First-principles data

* rhombohedral ScAlO3 in R3c, #161, at 4 GPa: B3LYP calculated band-gap energy 6.9 eV
* monoclinic ZrTi2VS8 in P2/m, #10: DFT-PBEsol ΔH_f -1.2 eV atom⁻¹
* NbMo2ReS8 in P3m1: PBE+D3(BJ) electronic density of states near the Fermi level (within about 0.4 eV) 0.380 states/eV per atom, DOS spin polarization near E_F 9.12 %, maximum site-projected spin moment 0.341 μB
* YScGaN3 in P3m1: DFT-PBE m_e* 0.38 mₑ
* hexagonal Ti3ReS8 in P-6m2, #187, on the lattice of Mo3ReS8: optB86b-vdW maximum site-projected spin moment 0.001 μB
* tetragonal KAlTi2O6 in P4/mmm, #123: DFT-PBE lowest ω_opt(Γ) (< 0 if imaginary) -335.4 cm-1
* tetragonal MgC2 in I4/mmm, #139: rSCAN (remark: without LO-TO splitting) highest optical phonon frequency at Γ 1951 cm-1
* hexagonal Hf2Cr3Si in P6_3/mmc, #194: DFT-PBE ΔH_f -0.3 eV atom⁻¹
* η2-AlCu in C2/m, #12, +1.2% biaxial strain in the (100) plane: DFT-PBE volume per atom 14 A^3/atom [experiment: unstrained AlCu (C2/m): volume 14.03 Å³/atom (diffraction)]
* hexagonal NaZnCO3F in P-6m2, #187, at 2 GPa: DFT-PBE (remark: doubtful) harmonic mean of the directional hole effective masses 2.381 mₑ
* ordered MoS1.5Te0.5, two-dimensional crystal: DFT (r2SCAN) calculated band-gap energy 1.5 eV
* monoclinic ordered In0.5Ga0.25Al0.25N in Pm, #6, -1% uniaxial strain along [010]: DFT (LDA) volume per atom 13 A^3/atom
* tetragonal SrNbO3, at 5 GPa: RPBE (remark: doubtful: it includes the strain energy of another functional's geometry) enthalpy relative to the Pm-3m phase -2.95 meV per atom
* hexagonal CrFeAs in P-62m, #189: AM05 (remark: not the ground state) electronic density of states near the Fermi level (within about 0.2 eV) 1.119 states/eV per atom, DOS spin polarization near E_F 30.79 %, maximum site-projected spin moment 2.346 μB [experiment: ordered moment 1.38 μB (single crystal, for Cr, 2.5 K, single-crystal neutron diffraction)]
* hexagonal ZrMoN2 in P-6m2, #187, +0.5% uniaxial strain along [1-100]: DFT-PBE electronic density of states near the Fermi level (within about 0.2 eV) 0.520 states/eV per atom, average v_F 2.582 10⁵ m/s, strain energy per atom 0.305 meV per atom, σ_uniaxial (tensile > 0) 1.596 GPa
* cubic CuS2 in Pa-3, #205, started as Pa-3: r²SCAN+D3(BJ) (remark: doubtful: it includes the strain energy of another functional's geometry) ΔH_f -0.3 eV atom⁻¹
* Ta4VCN4 in Cm, +3% uniaxial strain along [001]: DFT (r2SCAN) volume per atom 11 A^3/atom
* Cs2MnTe2 in Ibam: hybrid DFT (HSE06) maximum site-projected spin moment 4.488 μB
* orthorhombic Hg3S2Se in Imm2, #44, on the lattice of Cd3S2Se: DFT-PBEsol calculated band-gap energy 0.0 eV
* hexagonal YAg3Si2 in P6/mmm, #191: DFT (LDA) electronic density of states near the Fermi level (within about 0.2 eV) 0.407 states/eV per atom
* tetragonal Ti2PtZn in P4/mmm, #123: DFT-PBEsol ΔH_f -0.5 eV atom⁻¹
* orthorhombic SnGe2O6 in C222, #21: SevenNet-l3i5 (machine-learned potential) lowest ω_opt(Γ) (< 0 if imaginary) -112.6 cm-1
* tetragonal CaTl2Si2 in P4mm, #99, -0.5% biaxial strain in the (110) plane: DFT-PBEsol strain energy per atom 0.323 meV per atom, average of the two in-plane principal stresses (tension taken as positive) -0.350 GPa
* tetradymite-type Sb2SeTe2, +2% biaxial strain in the (0001) plane, other dimensions held: r²SCAN+rVV10 calculated band-gap energy 0.0 eV [experiment: unstrained Sb2SeTe2 (R-3m): band gap 0.34 eV (296 K, optical transmission)]